Calculated properties

## orthorhombic PdS2 (Pbca), neutral S vacancy, 24-atom cell, Pd-rich
LDA results
remark: doubtful: it includes the strain energy of another functional's geometry
defect formation energy: 1.94 eV

## cobalt aluminide (CoAl) (R$\bar{3}$m), neutral $\mathrm{Al_{Co}}$ center, 32-atom cell, Co-rich
SevenNet-l3i5 (machine-learned potential) results
defect formation energy: 0.91 eV

## MnCo$_{3}$ (Pm$\bar{3}$m)
PBEsol results
energy of formation: 0.02 eV/atom

## ScSbSeTe$_{2}$ (Cm), $\mathrm{Ge_{Sc}}$ center (9-fold site), 1 in 6
PBE+D3(BJ) results
lattice constant a: 13.88 Å
lattice constant b: 3.915 Å
lattice constant c: 9.876 Å
mean distance from the doped site to its 9 nearest neighbours: 3.201 Å
change in volume per atom: 0.766 %

## Li$_{2}$Sn$_{5}$ (P4/mbm), (100) facet, 10.2 Å film
PBEsol results
work function: 3.88 eV

## ordered Ba$_{1.5}$Sr$_{0.5}$H$_{3}$NSe$_{6}$ (P$\bar{6}$)
HSE06@PBE results
remark: doubtful
theoretical widest gap near the Fermi level: 0.729 eV

## silver perrhenate scheelite, (001) facet, 14.5 Å film
PBE results
ionization energy: 7.44 eV

## β-quartz GeO2 (P6222)
B3LYP results
theoretical band gap: 5.07 eV
measured: GeO2 (rutile, P42/mnm): band gap = 4.6 eV (single crystal, spectroscopic ellipsometry)

## TiBiRu$_{2}$O$_{6}$ (R3)
PBEsol results
density: 7.987 g/cm³
mean distance to the nearest neighbour: 2.008 Å
lattice constant a: 5.137 Å
lattice constant c: 15.14 Å
mean distance from Ru to its 6 nearest neighbours: 2.079 Å

## GaAlO$_{3}$ (P1)
HSE06@PBE results
theoretical widest gap near the Fermi level: 5.067 eV
theoretical gap between filled and empty levels: 5.067 eV
measured: GaAlO3 (alloy, R-3c): band gap = 6.45 eV (film, XPS energy-loss onset)

## ordered Al$_{0.25}$Ga$_{0.75}$Sb$_{0.25}$As$_{0.75}$ (R3m)
PBEsol results
energy of formation: -0.26 eV/atom

## SbI$_{3}$Cl$_{8}$ (P$\bar{1}$)
SevenNet-0+D3(BJ) (machine-learned potential) results
energy of formation: -0.70 eV/atom

## VRu$_{2}$Fe (Fm$\bar{3}$m), $\mathrm{Ta_{V}}$ center, 25% Ta
LDA results
density of states within about 0.4 eV of the Fermi level: 0.975 states/eV per atom
spin polarisation near the Fermi level: -17.22 %
net spin moment of the cell: 16.68 μB
largest spin moment on one atom: 2.944 μB

## GeSiO4 (Pmn21), (100) surface, 8.3 Å film
r²SCAN results
ionization energy: 7.25 eV

## Rh$_{3}$Si$_{2}$, (0001)-oriented film, about 10 Å thick, with Pt for the outermost Rh
rSCAN results
work function: 4.87 eV

## W2MoGe2Si4 (Cm)
PBEsol results
density of states within about 0.4 eV of the Fermi level: 0.171 states/eV per atom

## TiSi (Cmmm), (010) surface, 4.1 Å film
PBEsol results
surface energy: 1.25 J/m2

## aluminum antimonide (AlSb) (Cmcm), (100) facet, 8.2 Å film
PBE+D4+SOC results
remark: doubtful
density of states within about 0.2 eV of the Fermi level: 0.503 states/eV per atom

## Hf$_{2}$ZrS$_{3}$Se$_{3}$, free-standing 2D crystal
PBE results
electron affinity: 5.07 eV

## SnGe4SeTe4 (Cm), neutral Te vacancy (site 4 of 4), 30-atom cell
rev-vdW-DF2 results
largest shift of a host atom: 0.659 Å

## ordered PbZr$_{0.5}$Ti$_{0.5}$O$_{3}$ (Amm2), (010) facet, 16.0 Å film
PBEsol results
electron affinity: 3.11 eV

## FeB-type zirconium monogermanide, (010) facet, 5.9 Å film
PBE results
theoretical band gap: 0.00 eV
measured: bulk ZrGe (Pnma): band gap = 0 eV (metallic, no gap)

## tantalum disulfide (TaS$_{2}$), neutral $\mathrm{V_{S}}$ center in a sheet, 36-atom cell, S-rich
PBEsol results
remark: doubtful
defect formation energy: 2.31 eV

## ZrPtSSe$_{3}$ (P3m1)
LDA results
density of states within about 0.4 eV of the Fermi level: 0.162 states/eV per atom